Computed values

Q: What does HSE06 give for BaPdO3 (P63mc, No. 186)?
A: The computed band gap is 3.3 eV.

Q: What does r2SCAN give for Zr4V2C3 (P31m) (on the lattice of Nb4V2C3)?
A: The mean nearest-neighbour (NN) spacing is 2.081 Å and the ⟨dNN⟩ (Zr site, 3-fold coordination) is 2.236 Å.

Q: What does r²SCAN+D3(BJ) give for La2YF3Br6 (C2/m, No. 12)?
A: The average electron effective mass is 1.08 m_e.

Task: estimate the HSE06 result for HfCoZn (Cmcm, No. 63) (uniaxial strain ε = -0.75% along [100]).
Answer: computed band gap 0.0 eV

Q: What does MACE-MPA-0 (machine-learned potential) give for Ti6RhNi (Pm-3)?
A: The formation enthalpy is -0.3 eV per atom.

Q: What does PBEsol+D3(BJ) give for CuAu-ordered InGaP2 (P-4m2) (remark: doubtful: it includes the strain energy of another functional's geometry)?
A: The alloy formation enthalpy from the F-43m parent compounds InP and GaP is 17.44 meV per atom.

Q: What does SevenNet-0 (machine-learned potential) give for TaPd (P4/nmm) (-0.8% uniaxial strain along [100])?
A: The strain energy Es is -0.036 meV per atom and the uniaxial normal stress (compression negative) is 0.080 GPa.

Task: estimate the PBEsol result for Cd3Hg3Se5Te (P3m1, No. 156) ((10-10) in-plane biaxial strain of -1%) (remark: without LO-TO splitting).
Answer: highest optical phonon frequency at Γ 189 cm⁻¹

Task: estimate the PBEsol result for CsBr3 (P-1, No. 2).
Answer: formation enthalpy -1.1 eV per atom
In the lab, CsBr3 (Pnma) shows a formation enthalpy of -432.6 kJ/mol (298.15 K, National Bureau of Standards evaluation of measurements).

Task: estimate the optPBE-vdW result for Mg4BeCdTe6 (Cm, No. 8).
Answer: average electron effective mass 0.16 m_e

Q: What does r2SCAN give for Co2GaGe (Fm-3m, No. 225)?
A: The volume per atom is 12 A^3/atom.

Q: What does r2SCAN give for Pd3Zn (Pm-3m, No. 221) ((001) in-plane biaxial strain of -1.5%) (remark: without LO-TO splitting)?
A: The highest optical phonon frequency at Γ is 227 cm⁻¹.

Q: What does TM give for wurtzite AlSb (P63mc, No. 186)?
A: The computed direct band gap is 1.190 eV.
When AlSb (zincblende, F-43m) is measured, the smallest direct gap is 2.3 eV (295 K, critical point E0, electroreflectance).

Q: What does HSE06 give for Al4PAs2Sb (R3m, No. 160)?
A: The computed band gap is 1.1 eV.

Q: What does HSE06 give for Na2CaCd2Te4 (C2/m, No. 12)?
A: The computed band gap is 1.9 eV.

Task: estimate the PBEsol result for HfGeO4 (I-4m2, No. 119).
Answer: polycrystalline shear modulus in the Voigt-Reuss-Hill approximation 60.46 GPa, Hill-averaged Young's modulus 163.7 GPa, C11 327.8 GPa, C12 102.2 GPa and C13 140.5 GPa